D022 InPd3; DFT-r2SCAN; lattice constant a 4.121 Å; lattice constant c 7.532 Å; vs experimental value: a = 4.1, c = 7.476 Å
LaAu, (001) film, about 9 Å thick; DFT-PBEsol; lattice constant a 4.795 Å; lattice constant b 7.482 Å; mean distance to the nearest neighbour 2.990 Å; height between the outermost atoms 7.474 Å
φ-AgIn2 (I4/mcm); DFT-r2SCAN; lattice constant a 6.927 Å; lattice constant c 5.613 Å; vs experimental value: a = 6.869, c = 5.604 Å (tetragonal)
HfFe6Ge4Si2 (P6/mmm), Co substituting for Fe, 1 in 18; DFT-PBEsol (remark: doubtful); lattice constant a 4.908 Å; lattice constant c 7.821 Å; mean distance from the doped site to its 10 nearest neighbours 2.457 Å; change in volume per atom -0.100 %
ordered Mg0.5Cd0.5Se (P-4m2), S_Se, 1/16 substitution; DFT-r2SCAN; lattice constant a 4.267 Å; lattice constant c 5.994 Å; mean distance from the doped site to its 4 nearest neighbours 2.518 Å; change in volume per atom -0.851 %
WZrC2 (P3), vanadium on the Zr site (6-fold site), 1/9 substitution; DFT-r2SCAN; lattice constant a 5.364 Å; lattice constant c 5.934 Å; mean distance from the doped site to its 6 nearest neighbours 2.157 Å; change in volume per atom -1.747 %
PdPt3Co4 (P4/mmm), Ga_Co (next to 4 Co, 4 Pd and 4 Pt), 6.25% Ga substitution; DFT-PBEsol; lattice constant a 2.666 Å; lattice constant c 14.61 Å; mean distance from the doped site to its 12 nearest neighbours 2.649 Å; change in volume per atom 0.715 %
GaIn6P4As3 (P1); DFT-r2SCAN; lattice constant a 4.184 Å; lattice constant b 5.927 Å; lattice constant c 15.13 Å
AgCuF6 (R-3); DFT-r2SCAN; lattice constant a 5.026 Å; lattice constant c 13.68 Å; density 4.749 g/cm³; mean distance to the nearest neighbour 1.899 Å; shortest distance between two atoms 1.877 Å
Al5Cr2Hf (C2/m), Y_Hf, 1/4 substitution; DFT-r2SCAN; lattice constant a 5.703 Å; lattice constant b 5.704 Å; lattice constant c 8.444 Å; mean distance from the doped site to its 12 nearest neighbours 2.958 Å; change in volume per atom 7.216 %
NiB2VO6 (R-3), Au_Ni, 1/4 substitution; DFT-PBEsol (remark: not the ground state); lattice constant a 4.626 Å; lattice constant c 14.35 Å; mean distance from the doped site to its 6 nearest neighbours 2.254 Å; change in volume per atom 3.842 %
Al2Ga3In3As8 (Cm), Si_Al (site 1 of 2), 1/6 substitution; DFT-PBEsol; lattice constant a 7.138 Å; lattice constant b 4.130 Å; lattice constant c 26.97 Å; mean distance from the doped site to its 4 nearest neighbours 2.429 Å; change in volume per atom -0.009 %